MgPd2Ga (P4/mmm) | HISS (remark: doubtful: it relaxed to a cell whose proportions differ from the given one's by over 8%) | DOS near E_F (about ±0.2 eV): 0.266 states/eV per atom | average Fermi velocity: 9.977 10⁵ m/s | Voigt–Reuss–Hill shear modulus: 39.36 GPa | polycrystalline Young's modulus (Hill): 107.4 GPa | C11: 210.3 GPa | C12: 68.89 GPa
Ta3Mo (Fm-3m) | HSEsol | calculated band gap: 0.00 eV
Al3N2P (Imm2), -0.8% biaxial strain in the (001) plane | PBEsol (remark: without LO-TO splitting) | highest phonon wavenumber at q = 0 (without LO–TO splitting): 655 cm⁻¹
V3RuN (Pm-3m) | PET-OMAD-S (machine-learned potential) | volume: 11.6 A^3/atom
ZrTiPd (P4/nmm), -0.8% (001) biaxial strain | EAM (force field) (remark: doubtful: it relaxed to a cell whose proportions differ from the given one's by over 8%) | volume: 19.0 A^3/atom
LaPdMnGe2 (I-4m2), +1% (110) biaxial strain | r²SCAN | cell length a: 4.286 angstrom | lattice constant c: 10.77 angstrom | crystallographic density D_x: 7.479 g/cm³ | ⟨d_NN⟩: 2.703 angstrom | shortest Mn–neighbor distance in the first coordination shell: 2.567 angstrom | d_max from Mn to its first coordination shell: 2.567 angstrom
CaAgRhH6 (F-43m), +1.5% axial strain along [001] at fixed cross-section | HSE06 | calculated smallest direct gap: 4.638 eV
NiHf (P21/m) | PBEsol | formation energy: -0.51 eV atom⁻¹ [experiment: NiHf (Cmcm): formation enthalpy = -96.7 kJ/mol (by direct synthesis calorimetry)]